Calculated properties

formula	symmetry	system	functional	remark	result	experimental value
3R-WS2	R3m	sheet, 2 layers	PBE0@PBE	-	computed band gap 2.56 eV	WS2 (R3m): optical gap 2.02 eV (film, 1 layer, photoluminescence band centre)
ordered In0.25Ga0.75Te	I422	-	MACE-MPA-0 (machine-learned potential)	-	formation energy -0.31 eV per atom	-
zinc silicon nitride	R3m	-	PBE0@PBE	-	computed band gap 2.75 eV	-
baddeleyite-type titanium dioxide	-	Hf_Ti center, 1/8 substitution	DFT-PBE	doubtful: it includes the strain energy of another functional's geometry	substitution energy -1.24 eV	-
Y2GaN3	R3	-	DFT-PBE	-	hole mass (harmonic mean over directions) 0.794 m_e	-
strontium hafnate	Cmcm	N_O center (site 3 of 3), 4.17% N doping	HSE06@PBE	-	computed widest gap near the Fermi level 2.735 eV; computed gap between filled and empty levels 2.076 eV; net spin moment of the cell 1 μB; largest spin moment on one atom 0.250 μB	undoped SrHfO3 (cubic perovskite, Pm-3m): band gap 6.1 eV
Sc5AlN6	C2/m	C_N center (next to 1 Al and 5 Sc), 16.7% C doping	DFT-PBE	-	computed gap between filled and empty levels 0.000 eV	-
SnPt2Se6	P-3m1	In_Pt center, 12.5% In doping	r2SCAN+D3(BJ)	-	density of states within about 0.4 eV of the Fermi level 0.152 states/eV per atom	-
NaYZnN2	I4mm	(100) surface plane, 5.3 Å thick film	PET-OMAD-S (machine-learned potential)	-	surface energy 1.34 J/m²	-
Pb3S2Se	Immm	-	PET-MAD-S 1.6 (machine-learned potential)	-	volume 27.7 Å³ per atom	-
WVS4	-	free-standing 2D crystal	DFT-PBEsol	-	density of states within about 0.4 eV of the Fermi level 0.471 states/eV per atom	-
1T-tantalum diselenide	-	P_Se center, 25% P doping, -2.25% biaxial strain in the (0001) plane	WC	-	density of states within about 0.4 eV of the Fermi level 0.438 states/eV per atom	-
Li2MgMn3O8	R-3m	neutral O vacancy (next to 1 Li and 3 Mn), 28-atom cell, from the pure elements	DFT-PBEsol	-	formation energy 4.00 eV	-
BiSbSeTe2	R3m	free-standing 2D crystal, N = 2 layers	hybrid DFT (HSE06)	-	computed smallest direct gap 0.753 eV	-
ZrSSe	C2/m	free-standing 2D crystal, N = 2 layers	LAK	-	ionization energy 6.25 eV	-
TaNb2C3	P2/m	H_i[0] center, 24-atom host supercell, chemical potentials taken from the elemental phases	PET-OMat-S (machine-learned potential)	-	formation energy 1.70 eV	-
rock-salt potassium chloride	-	(110) surface plane, 9.0 Å thick film	DFT-PBE	-	electron affinity 1.50 eV	KCl (Fm-3m): electron affinity 0.4 eV
InSc2N3	P3m1	(11-20) surface plane, 3.4 Å thick film	hybrid DFT (HSE06)	-	computed band gap 2.35 eV	-
rutile-type zirconia	-	-	rigid-ion Morse (force field)	-	volume 12.8 Å³ per atom	ZrO2 (P21/c): volume 11.70 Å³/atom (diffraction)
Mg3Cd3S3Te2Se	P31m	(10-10) surface plane, 19.5 Å thick film	HSE06@PBE	-	computed smallest direct gap 2.244 eV	-
ordered AlP0.75As0.25	Pm	P_i[0] center, 32-atom host supercell	WC	doubtful	net spin moment of the cell 0.332 μB; largest spin moment on one atom 0.084 μB	-
matlockite-type SrFCl	P4/nmm	(100) surface plane, 10.4 Å thick film	vdW-DF2	-	computed smallest direct gap 5.389 eV	-
HfZrCrN3	P3m1	v_N[0] center (next to 3 Cr and 3 Hf), 36-atom host supercell, chemical potentials taken from the elemental phases	DFT (r2SCAN)	doubtful: it includes the strain energy of another functional's geometry	formation energy 2.92 eV	-
Ba3Sc2O6	I4/mmm	(101) surface plane, 12.1 Å thick film	DFT-PBEsol	-	computed band gap 2.54 eV	-
CuSnO2	P4/nmm	-	DFT-PBE	-	density of states within about 0.2 eV of the Fermi level 0.302 states/eV per atom	-
4H-germanium	P6_3/mmc	-	PBE0	-	computed gap between filled and empty levels 0.123 eV	-
HfSiC2	R3m	In substituting for Si, 14.3% In	LAK	-	computed gap between filled and empty levels 0.000 eV	-
Ti2CoNiSi2	Pmn21	-	DFT-PBEsol	-	density of states within about 0.4 eV of the Fermi level 0.717 states/eV per atom	-
Sb2Se2Te	R-3m	sheet, 3 layers	HSEsol	-	electron affinity 4.77 eV	-
LiLaTi2O6	P4/mmm	-	vdW-DF2	-	computed band gap 2.06 eV	-
ordered Ga0.5Al0.5Sb	R3m	(11-20) surface plane, 10.9 Å thick film	DFT-PBEsol	-	electron affinity 4.24 eV	-
YIn2GaN4	Cm	(010) surface, 3.6 Å film	HSE06@PBE	-	computed band gap 2.50 eV	-